Calculated properties

We ran DFT (r2SCAN) on FeCoGa2 (P4/mmm) and found that its bulk modulus B is 148 GPa.

When monoclinic Ta3Nb4W4 (C2/m) is calculated with DFT (r2SCAN), the bulk modulus B is 229 GPa.

When orthorhombic MoRh2 (Cmcm) is calculated with DFT (r2SCAN), the bulk modulus B is 293 GPa.

We ran DFT (r2SCAN) on monoclinic Co3Ir2 (C2/m) and found that its bulk modulus B is 214 GPa.

When LiSr2NH2 (Pnma) is calculated with DFT (r2SCAN), the bulk modulus B is 35 GPa.

In experiments on La3Ni2O7 (Cmcm), the bulk modulus is 143.6 GPa (bilayer Ruddlesden-Popper (2222), single crystal, high-pressure single-crystal XRD). We ran r²SCAN+U on bilayer Ruddlesden–Popper La327 (Cmcm) and found that its bulk modulus B is 156 GPa.

When tetragonal Pd7InBi2P2 (I4/mmm) is calculated with DFT (r2SCAN), the bulk modulus B is 116 GPa.

When La8Au2Ga (C2/m) is calculated with DFT (r2SCAN), the bulk modulus B is 36 GPa.

We ran r²SCAN+rVV10 on monoclinic C6H6BrClKNO3S (P2_1/c) and found that its bulk modulus B is 16 GPa.

When Ti3Cu3N (Fd-3m) is calculated with DFT (r2SCAN), the bulk modulus B is 178 GPa.

When Fe2Se3 (C2/m) is calculated with DFT (r2SCAN), the bulk modulus B is 50 GPa.

We ran DFT (r2SCAN) on tetragonal Cu2GaAl3 (P-4m2) and found that its bulk modulus B is 105 GPa.